Compound, Space group, System, expt., Functional, Volume [Å³/atom]
GeSi3, P3m1, at 4 GPa, -, GFN1-xTB (tight binding), 21.6
ZrBaP2O8, P-3m1, -, -, HSE06 hybrid DFT, 15.3
silver copper titanium telluride Ag2Cu2TiTe4, I-42m, +1.5% (001) biaxial strain, -, r²SCAN+rVV10, 26.4
tin silicide Sn3Si4, R-3m, -, -, DFT (PBEsol), 25.9
CaSr5As4P2, Amm2, -, -, r2SCAN meta-GGA, 29.3
Ge3SeTe2, Immm, -, -, r2SCAN meta-GGA, 25.1
inverse Heusler GaNiCo2, -, -, -, r²SCAN-L, 11.4
Lu4C2SSe, P-6m2, -, -, r2SCAN meta-GGA, 18.0
beryllium zinc telluride BeZnTe2, I-42d, -, -, HISS, 25.2
tetragonal HfO2, -, +1% axial strain in the [110] direction, unstrained HfO2 (P21/c): volume = 11.53 Å³/atom (diffraction), DFT (PBEsol), 11.0
scandium aluminum nitride ScAlN2, R-3m, -0.8% axial strain in the [11-20] direction, -, PET-OMAD-S (machine-learned potential), 9.7
LiHgN, R3m, -, -, PET-OMat-S (machine-learned potential), 16.0
Pb4CdS3Se2, I4mm, +2.25% biaxial strain in the (110) plane, -, DFT (PBEsol), 26.7
Fe-Sn compound FeSn, Cmmm, -, FeSn (P6/mmm): volume = 18.15 Å³/atom (diffraction), SevenNet-l3i5 (machine-learned potential), 18.0
rock-salt ZnSe, -, +2% (001) biaxial strain, unstrained ZnSe (F-43m): volume = 22.76 Å³/atom (diffraction), HSE06 hybrid DFT, 19.4
potassium thallium indium chloride K2TlInCl8, I-4, 2 GPa, -, DFT-LDA, 25.3